[r2SCAN] Ca2MgIn [No. 123]: cell volume per atom = 29.1 Å3/atom
[r2SCAN+rVV10] Cs3Li2SnI9 [No. 164]: cell volume per atom = 41.1 Å3/atom
[r2SCAN+rVV10] K2ZnSnTe4 [No. 121]: cell volume per atom = 32.6 Å3/atom
[r2SCAN] Ba2Mg12In7 [No. 147]: cell volume per atom = 26.7 Å3/atom
[r2SCAN+rVV10] KP2HS6 [No. 15]: cell volume per atom = 24.8 Å3/atom
[r2SCAN] Ca3Ag8Sn [R3m]: cell volume per atom = 21.3 Å3/atom
[r2SCAN+rVV10] La6GeSb2Se3 [No. 12]: cell volume per atom = 30.9 Å3/atom
[r2SCAN] Li2PbP2O7 [No. 155]: cell volume per atom = 14.4 Å3/atom
[r2SCAN] La2HfO5 [No. 63]: cell volume per atom = 17.6 Å3/atom
[r2SCAN] sodium tripolyphosphate [No. 15]: cell volume per atom = 12.8 Å3/atom; vs experimental value: volume 13.08 Å³/atom (diffraction)
[r2SCAN] Na4CuAgP2 [No. 12]: cell volume per atom = 20.4 Å3/atom
[r2SCAN] Pt3AlB [R-3c]: cell volume per atom = 13.6 Å3/atom
[r2SCAN+U] LaCu3Co4O12 [Im-3]: cell volume per atom = 9.2 Å3/atom
[r2SCAN] Ti4Mo3Zn [Pmmm]: cell volume per atom = 15.7 Å3/atom
[r2SCAN+rVV10] C13H16BNO2 [No. 15]: cell volume per atom = 9.4 Å3/atom
[r2SCAN+U] CuCrSbO6 [No. 102]: cell volume per atom = 10.2 Å3/atom
[r2SCAN] Pt2PdAl [No. 127]: cell volume per atom = 14.8 Å3/atom
[r2SCAN+rVV10] Cs2UTe4 [I4/mmm]: cell volume per atom = 46.5 Å3/atom
[r2SCAN] Yb2Co2SiC [No. 71]: cell volume per atom = 16.2 Å3/atom
[r2SCAN] Sc3PtSi3 [No. 12]: cell volume per atom = 17.5 Å3/atom
[r2SCAN] L12 DyAl3: cell volume per atom = 18.9 Å3/atom
[r2SCAN] NaSbTeO6 [P-31c]: cell volume per atom = 13.4 Å3/atom
[r2SCAN] YZrRu2 [No. 123]: cell volume per atom = 18.4 Å3/atom
[r2SCAN] MgCo6SbAs3 [No. 187]: cell volume per atom = 13.8 Å3/atom
[r2SCAN] calcium erbium sulfide [No. 62]: cell volume per atom = 23.1 Å3/atom
[r2SCAN] HoIr2 [No. 227]: cell volume per atom = 17.6 Å3/atom; vs experimental value: volume 17.51 Å³/atom (diffraction)
[r2SCAN] LaPd4Al8 [I4/mmm]: cell volume per atom = 16.5 Å3/atom
[r2SCAN] Ti9In2Ga [P4/mmm]: cell volume per atom = 18.1 Å3/atom
[r2SCAN+rVV10] CsCuS4 [No. 19]: cell volume per atom = 25.5 Å3/atom; vs experimental value: volume 25.62 Å³/atom (diffraction)
[r2SCAN+rVV10] La4GeSbTe2 [No. 10]: cell volume per atom = 33.4 Å3/atom
[r2SCAN] V2NiPd8 [No. 12]: cell volume per atom = 14.4 Å3/atom
[r2SCAN] Ti4Ir5Cu [P4/mmm]: cell volume per atom = 14.5 Å3/atom